First-principles data

According to SevenNet-l3i5 (machine-learned potential), Li5Bi (space group R32) has a formation energy of -0.3 eV per atom.
At the PET-OMat-S (machine-learned potential) level, Sc_Hf in Ba2 Hf1 O6 Zr1 (space group P4/mmm) (1/4 substitution) shows a substitution energy of 2.2 eV.
At the PBE+D3 level, a (11-20)-oriented surface of rhombohedral cesium tribromogermanate (film 8.0 angstroms in thickness) (remark: doubtful: it includes the strain energy of another functional's geometry) shows a surface energy of 0.2 J/m².
According to r2SCAN, In_Mg (4-fold site) in Hf3 Mg2 O8 (space group P63mc) (1/4 substitution) (remark: doubtful: the moment doesn't fit the electron count, so bands are partly filled on this k-mesh) has a net spin moment of the cell of 0.874 μB and a largest spin moment on one atom of 0.311 μB.
As measured, SrTiO3 (perovskite, I4/mcm) has a band gap of 3.25 eV (single crystal, 8 K, time-gated photoluminescence). At the r2SCAN level, a (100)-oriented surface of antiferrodistortive strontium titanium trioxide (film 8.2 angstroms in thickness) shows a calculated band gap of 2.8 eV.
According to PBEsol, a thin (001)-oriented layer of titanium disilicide (thickness ≈ 7 Å, Mo substituted for the outermost Si) has a work function of 4.8 eV.
At the PET-OMat-S (machine-learned potential) level, B3 Fe2 Ni2 (space group C2/c) shows a bulk modulus of 235 GPa.
At the r2SCAN level, a sheet of Sn3PbS2Se2 (remark: doubtful: it includes the strain energy of another functional's geometry) shows an energy of mixing from Sn2SSe and Pb2SSe as such sheets of 3.430 meV/atom.
As measured, Ge3 Na1 P3 (Pmc21) has a = 3.628, b = 8.407, c = 10.332 Å (93 K, diffraction, on the paper's own axes). At the PBE level, Ge3 Na1 P3 (space group Pmc21) shows a lattice constant a of 3.666 Å, a lattice constant b of 8.501 Å and a lattice constant c of 10.54 Å.
At the PBE level, Re1 Ru1 Ti2 (space group Fm-3m) shows a lattice constant a of 6.200 Å.
According to GW (G0W0@PBE), Al2 Ga1 In1 O6 (space group R3) has a calculated band gap of 5.2 eV.
According to PBE, a (001)-oriented surface of Al1 N3 Sc2 (space group Immm) (film 9.2 angstroms in thickness) has an electron affinity of 2.3 eV.
According to PBE+D3(BJ), Cd3 Se2 Te1 (space group P63mc) (remark: doubtful: it includes the strain energy of another functional's geometry) has a formation energy of -0.5 eV per atom.
According to PBE, a (101)-oriented surface of dicobalt boride (space group I4/mcm) (film 6.5 angstroms in thickness) has a surface energy of 2.7 J/m².
According to PBEsol, a (11-20)-oriented surface of ordered InP0.5Sb0.5 (space group P3m1) (film 8.7 angstroms in thickness) has a surface energy of 0.4 J/m².
According to PBEsol, S_P in Mo1 Nb1 P3 Ta1 (space group R3) (1/12 substitution) has a density of states within about 0.4 eV of the Fermi level of 0.414 states/eV per atom.
At the PBE+D3(BJ) level, Ge_In (site 2 of 3) in ordered In0.75Ga0.25Se (space group P3m1) (8.33% Ge-doped) (remark: doubtful: the moment doesn't fit the electron count, so bands are partly filled on this k-mesh) shows a net spin moment of the cell of 0.556 μB and a largest spin moment on one atom of 0.063 μB.
At the r2SCAN level, a neutral Sc vacancy (site 2 of 2) in Sc2GaAlO6 (space group R3) (40-atom cell, from the pure elements) shows a formation energy of 13.4 eV.
At the r2SCAN level, Bi substituting for Zr in ZrTi3N4 (space group Cmmm) (1 in 4) shows a density of states within about 0.4 eV of the Fermi level of 0.430 states/eV per atom.
According to PBEsol, Mn_Ni in cubic Laves phase CaNi2 (25% Mn-doped) has a lattice constant a of 7.217 Å, a mean distance from the doped site to its 6 nearest neighbours of 2.499 Å and a change in volume per atom of 5.945 %.
According to HSEsol, a sheet of Cr2O2BrCl has a largest spin moment on one atom of 2.460 μB.
According to PBE+D3(BJ), a neutral Hf vacancy (next to 3 Se and 3 Te) in Hf2SSe2Te (space group P3m1) (24-atom cell, from the pure elements) has a formation energy of 4.8 eV.
At the PBE level, the (001) surface of S (space group Cmmm) (10.3 Å film) shows a surface energy of 0.0 J/m².
According to PBEsol, neutral V_Al (next to 10 Al and 2 Mg) in Al3 Mg1 (space group Cmmm) (32-atom simulation cell, Al-rich chemical potentials) has a formation energy of 0.9 eV.